[vdW-DF-cx] Mo2Re2N [R-3m]: net magnetization = 0.00 μ_B/atom
[DFT-r2SCAN] Cs4BaSr3Sb3AsO12 [P3]: net magnetization = 0.00 μ_B/atom
[HSEsol] orthorhombic LiAlC2N4 [Pbcn]: computed minimum vertical gap between the valence and conduction bands = 4.84 eV, calculated density = 2.44 g/cm3, energy relative to competing phases = 19 meV atom⁻¹
[r2SCAN, with independent particles] hexagonal ordered W0.5Mo0.5C [P-6m2]: thin-film extinction coefficient (k) at λ = 365 nm = 3.00, film RI at 365 nm = 4.15
[r2SCAN's bands fitted to HSE06's (with spin-orbit coupling)] cubic Sn2Ag3Ge3P6 [I-43m], temperature: 600, bands: hse06, carriers: holes, doping: 19: HSE06+SOC band gap of the bands used = 0.46 eV
[r2SCAN+rVV10] Ga2SnSe3 [P63mc]: bulk modulus B_0 = 26 GPa
[DFT-HSE06] GaAl7N8 [Cm]: average volume per atom = 10.5 Å³ per atom
[HSE06, on the structure from r2SCAN] orthorhombic Cr2BiGdO6 [Pmc21]: optical dielectric constant ε_∞ calculated with HSE06 = 5.52
[r2SCAN+U] rhombohedral V3Hf2CsO12 [R-3c]: calculated density = 4.53 g/cm3, energy relative to competing phases = -26 meV atom⁻¹
[r2SCAN+rVV10] MgAl2SiP4 [Pmc21], (110) surface: surface energy σ = 1.10 J m-2
[r2SCAN, for the best-conducting or the mean polarisation] tetragonal Zn5CuPd3 [I4mm] (remark: above a zero of ε1 at 3.88 eV that is too damped to count): energy of the lowest-lying plasmon mode for the most conducting or the mean polarization = 12.01 eV
[DFT-r2SCAN] (011)-oriented orthorhombic VSi2 surface [Ccce]: work function φ = 4.45 eV; vs experimental value: VSi2 (P6222): work function = 3.2 eV (298 K)
[DFT-r2SCAN] orthorhombic WYB4 [Pbam]: net magnetization = 0.00 μ_B/atom
[DFT-HSE06] rhombohedral AgYO2 [R-3m]: computed bandgap = 3.82 eV
[DFT-r2SCAN] trigonal Ti2Al3SbSiO13 [P3]: formation energy = -2.90 eV/atom
[DFT-r2SCAN] monoclinic Al4Gd4O11 [Pm]: G = 113 GPa, tensile modulus = 280 GPa
[DFT-PBEsol] orthorhombic InCo2P [Pmmn]: G = 78 GPa, tensile modulus = 201 GPa
[r2SCAN+rVV10 with the gap of HSE06, with independent particles] Ba2OTe [P4/nmm]: thin-film extinction coefficient (k) at λ = 193 nm = 1.51, film RI at 193 nm = 2.04
[r2SCAN+rVV10] (11-1)-oriented monoclinic Te3Se3 surface [Cm]: surface energy σ = 0.07 J m-2
[MPB, on r2SCAN with the gap of HSE06] Be2Si3CN4 [Cmc21]: shortest anomalous-dispersion wavelength λ_min of a waveguide = 491 nm
[DFT-r2SCAN] cubic WTaBaCsO6 [F-43m]: calculated density = 8.95 g/cm3, energy relative to competing phases = 211 meV atom⁻¹, crystal binding energy relative to isolated atoms = 6.18 eV/atom, N(E_F) = 0.19 per eV per atom
[Boltzmann equation in r2SCAN] LiNbO3-type ZnTiO3 [R3c], temperature: 300: r2SCAN direction-averaged lattice thermal conductivity κ_L at 300 K = 5.23 W/(m K), lattice contribution to the thermal conductivity along the least conducting axis at 300 K, calculated by solving the BTE with the r²SCAN functional = 5.01 W/(m K), κ_L,max/κ_L,min at 300 K (r2SCAN, BTE) = 1.13, mean relative phonon linewidth at 300 K (r2SCAN) = 3.4 %, relative coherence contribution to the lattice thermal conductivity at 300 K (BTE, r2SCAN) = 11.39 %
[DFT-r2SCAN] zinc-blende InP [F-43m]: average volume per atom = 25.8 Å³ per atom; vs experimental value: volume = 25.03 Å³/atom (diffraction)
[Boltzmann equation in r2SCAN+U] orthorhombic WV2O8 [P212121], temperature: 300: average lattice thermal conductivity at 300 K from the Boltzmann transport equation with r2SCAN+U = 1.45 W/(m K), minimum over directions of the lattice thermal conductivity κ_l at 300 K from Boltzmann transport using r2SCAN with a Hubbard U correction = 1.29 W/(m K), ratio of maximum to minimum directional lattice thermal conductivity at 300 K from the Boltzmann transport equation with r2SCAN+U = 1.30, mean relative phonon linewidth at 300 K (r2SCAN+U) = 7.0 %, relative coherence contribution to the lattice thermal conductivity at 300 K (r2SCAN+U) = 66 %